At the rev-vdW-DF2 level, PtThS2 [P3m1, #156] shows a volume of 22.7 Å^3/atom. Measurements on Ga2SnGeS6 (Fdd2) find a volume of 23.79 Å³/atom (298 K, diffraction). At the r2SCAN+rVV10 level, Ga2SnGeS6 [Fdd2, #43] shows a volume of 23.6 Å^3/atom. At the r2SCAN+U+rVV10 level, MgCo4(TeO3)4Br2 [C2/c, #15] shows a volume of 15.5 Å^3/atom. According to DFT-r2SCAN, Sr2O(CN2) [R-3m] has a volume of 16.9 Å^3/atom. According to DFT-r2SCAN, V6Mo5Rh [Immm, #71] has a volume of 14.1 Å^3/atom. When Cu2MgO3 (Pmmn) is measured, the volume is 9.94 Å³/atom (diffraction). At the DFT-r2SCAN level, güggenite (Cu2MgO3) shows a volume of 9.9 Å^3/atom. At the r2SCAN+U level, K3MoF6 [Fm-3m] shows a volume of 18.3 Å^3/atom. According to DFT-r2SCAN, InSbO4·H2O [P-1, #2] has a volume of 12.3 Å^3/atom.